Calculations on Al3Co2Si (No. 227) with HSE yield a bulk modulus B_0 of 169 GPa.
Calculations on As2BeCs4 (No. 166) with GGA-PBEsol (remark: doubtful) yield a static relative permittivity of 9.
With MACE-MPA-0 (machine-learned potential), we obtain for the (010) surface of CsF5Rb4 (No. 12) (4.0 Å thick layer) a surface formation energy of 0.3 J m⁻².
Calculations on the (100) surface of AgAu2GeSr (No. 44) (8.8 Å thick layer) with AM05 (remark: doubtful: it includes the strain energy of another functional's geometry) yield a surface formation energy of 0.9 J m⁻².
Calculations on Au2K2Te4Th (No. 12) with PET-OMat-S (machine-learned potential) yield a minimum optical phonon frequency ω_min at the Γ point (imaginary modes negative) of 17.87 cm-1.
Calculations on a neutral zinc vacancy in CuHf2Zn6 (No. 164) (cell size N_atoms = 27) with optB88-vdW yield a N(E) within ~0.4 eV of E_F of 0.639 states/eV per atom.
With MACE-MPA-0 (machine-learned potential), we obtain for AlC8Co2FeMn4 (No. 5) an aggregate shear-wave velocity V_S of 1.842 km s⁻¹ and a θ_D^el of 293.4 K.
With LDA, we obtain for the (110) surface of AgMgY2 (No. 123) (13.0 Å thick layer) a N(E) within ~0.2 eV of E_F of 1.217 states/eV per atom.
With r²SCAN, we obtain for Sn3PbF12 (P4/mmm) a volume per atom of 21 Å3/atom.
Calculations on a thin (001)-oriented layer of Au3Pd4 (approximately 10 Å thick, {110} in cubic notation, with silver replacing the outermost palladium) with HSE yield an electron work function of 4.0 eV.
Calculations on a neutral palladium vacancy (site 4 of 4) in AuPd9Ta2 (No. 123) (cell size N_atoms = 24) with r²SCAN yield an avg. 1NN radial relaxation around the defect (+ outward, − inward) of -0.034 Å and a largest host-atom relaxation distance of 0.110 Å.
With GGA-PBEsol, we obtain for a thin (110)-oriented layer of HoO4P (thickness of about 10 Å, with substitution of the outermost O by Se) an electron spin polarization in an energy window around E_F of -73.01 % and a maximum spin magnetic moment on a single atom of 3.638 Bohr magnetons.
Calculations on MgCd3B8 (P6/mmm) with r²SCAN yield a volume per atom of 11 Å3/atom.
Calculations on the (001) surface of Ba3Sr (No. 63) (6.8 Å thick layer) with r2SCAN+SOC yield a N(E) within ~0.2 eV of E_F of 1.302 states/eV per atom.
Calculations on C3CrMoW (No. 156) with MACE-MPA-0 (machine-learned potential) (remark: without LO-TO splitting) yield a highest phonon wavenumber at q = 0 (without LO–TO splitting) of 597 cm-1.
Calculations on CaGaScZn (No. 216) with HSE yield a computed band-gap energy of 0.0 eV.
Calculations on Ag2GeS3 (No. 14) with MACE-MPA-0 (machine-learned potential) yield a volume per atom of 24 Å3/atom. As measured, Ag2GeS3 (Cmc21) has a volume of 22.06 Å³/atom (diffraction).
Calculations on the (11-20) surface of BiBr6HgRb (No. 149) (11.0 Å thick layer) with r2SCAN+SOC (remark: doubtful: it includes the strain energy of another functional's geometry) yield a surface formation energy of 0.1 J m⁻².
Calculations on NiPt9Ta2 (No. 123) with r²SCAN yield a cell parameter a of 3.941 Å and a lattice constant c of 11.73 Å.
With DD-RSH-CAM, we obtain for CaGaLiN2 (No. 14) a computed widest DOS gap near the Fermi level E_F of 4.003 eV and a computed energy gap between occupied and unoccupied states of 4.003 eV.
With r2SCAN+SOC, we obtain for Na2CdSTe (P3m1) a computed band-gap energy of 1.7 eV.
With r²SCAN, we obtain for the (010) surface of CSi3Sn2 (No. 8) (3.8 Å thick layer) an E_vac − E_CBM of 4.1 eV.
Calculations on a two-dimensional structure of BBiCaS4 (No. 12) (2-layer slab) with LDA yield a directional harmonic mean hole mass ⟨1/m_h*⟩⁻¹ of 0.519 m_e.
With GGA-PBEsol, we obtain for the (010) surface of Hg2Te5Zn3 (No. 8) (8.8 Å thick layer) an E_vac − E_CBM of 3.9 eV.